First-principles data

compound & symmetry & case & theory & remark & result & measured \\
\hline
strontium aluminate & Pnma & - & r²SCAN+D3(BJ) & without LO-TO splitting & highest-frequency Γ mode without LO–TO splitting 782 1/cm & - \\
ordered Mg$_{0.5}$Cd$_{0.5}$S & Pm & - & DFT (r2SCAN) & - & static dielectric constant κ 7 & - \\
SnGeSeTe & R3m & -3% biaxial strain in the (0001) plane & WC & - & calculated energy band gap 0.0 eV & - \\
AlCuNi$_{2}$ & I-4m2 & - & hybrid DFT (HSE06) & doubtful: it includes the strain energy of another functional's geometry & ΔE$_{f}$ -0.3 eV per atom & AlCuNi2 (alloy, Pm-3m): formation enthalpy = -155.6 kJ/mol, or -0.4032 eV/atom (high-temperature direct reaction calorimetry) \\
Sr3In2O6 & I4/mmm & on the lattice of Sr3Ga2O6 & MS-B86bl & - & calculated smallest valence-to-conduction band gap at the same k-point 2.995 eV & - \\
LiCu3 & R-3m & - & hybrid DFT (HSE06) & - & DOS near E$_{F}$ (about ±0.4 eV) 0.235 states/eV per atom; maximum phonon frequency at Γ (simulation cell) 404.5 1/cm & - \\
TlY$_{2}$CsS$_{4}$ & P-6m2 & - & SCAN & doubtful: the cell isn't fully relaxed & ΔE$_{f}$ -1.9 eV per atom & - \\
MgNaBN$_{2}$ & I-4m2 & -2.25% axial strain along [001] at fixed cross-section & hybrid DFT (HSE06) & - & calculated smallest valence-to-conduction band gap at the same k-point 4.140 eV & - \\
InCu$_{2}$Pt & I-4m2 & - & SevenNet-0 (machine-learned potential) & - & bulk modulus B$_{0}$ 135 GPa & - \\
Al$_{2}$GaP$_{3}$ & C222$_{1}$ & - & PET-OMAD-S (machine-learned potential) & - & ΔE$_{f}$ -0.5 eV per atom & - \\
Sn$_{3}$HgPb$_{2}$Se$_{6}$ & C2/m & - & MACE-MPA-0 (machine-learned potential) & - & ΔE$_{f}$ -0.4 eV per atom & - \\
WC-type ZrSe & P-6m2 & - & GFN1-xTB (tight binding) & without LO-TO splitting & highest-frequency Γ mode without LO–TO splitting 152 1/cm & - \\